Calculated properties

| compound | space group | system | theory | remark | ionization energy [eV] | lab value |
|---|---|---|---|---|---|---|
| AlGaP2 | R3m, no. 160 | (11-20) surface, 5.8-Å-thick slab | GGA-PBE | - | 5.56 | - |
| Ga4InP5 | R3m, no. 160 | (11-20) surface, 3.9-Å-thick slab | LAK | - | 5.86 | - |
| rhombohedral molybdenum disulphide | - | nanosheet, number of layers: 2 | HSE | doubtful | 5.76 | MoS2 (2H monolayer, P63/mmc): ionisation energy = 6.02 eV (monolayer, UPS) |
| As2Sb2Br3Cl3I6 | - | nanosheet | GGA-PBE | doubtful | 6.82 | - |
| platinum ditelluride | - | substitutional P on the Te site in a sheet, 7.14% P-doped | HSE | doubtful | 4.92 | - |
| In3NAs2 | P3m1 | (11-20) surface, 8.1 Å film | GGA-PBE | - | 4.98 | - |
| AlInPSb | R3m, no. 160 | (11-20) surface, 8.4-Å-thick slab | GGA-PBEsol | - | 4.97 | - |
| AlGa2In2P5 | Imm2, no. 44 | (010) surface, 6.0-Å-thick slab | LDA | - | 5.37 | - |
| InCuSSe | Cc, no. 9 | (010) surface, 8.1-Å-thick slab | GGA-PBE | - | 5.06 | - |
| Sn3S2Se4 | R3, no. 146 | nanosheet, number of layers: 2 | PBE+D3 | doubtful | 6.26 | - |
| Rb3Bi | P63/mmc | (0001) surface, 5.8 Å film | optB86b-vdW | - | 2.34 | - |
| HZO | P2_1/m, no. 11 | (010) surface, 5.4-Å-thick slab | HSE | - | 6.79 | - |